Simulation summary

monoclinic copper difluoride by BLYP → formation energy -1.64 eV per atom [expt.: formation enthalpy = -540 kJ/mol (298 K)]
wurtzite magnesium telluride by MACE-MPA-0 (a learned potential that was trained on PBE), at its own relaxed structure and not DFT's → formation energy -0.90 eV per atom [expt.: formation enthalpy = -208 kJ/mol (wurtzite (B4), 298 K)]
zircon-type ScPO4 (I41/amd) by BLYP → formation energy -2.91 eV per atom
B1 lanthanum monophosphide by HSE06 hybrid DFT → formation energy -1.79 eV per atom [expt.: formation enthalpy = -72.2 kcal/mol (NaCl type)]
zinc-blende indium monoarsenide (F-43m) by rev-vdW-DF2 → formation energy -0.21 eV per atom [expt.: formation enthalpy = -57.7 kJ/mol (ZnS type, 298 K)]
indium trihydroxide (R-3) by r2SCANh → formation energy -1.38 eV per atom [expt.: In(OH)3 (Im-3): formation enthalpy = -895 kJ/mol (298 K)]
cadmium tetraphosphide (P21/c) by r2SCAN+D4 → formation energy -0.14 eV per atom
Pd3Pb (Pm-3m) by r2SCAN+rVV10, corrected for spin-orbit coupling → formation energy -0.31 eV per atom [expt.: formation enthalpy = -118 kJ/mol, or -0.307 eV per atom (give or take 0.032, by direct synthesis calorimetry)]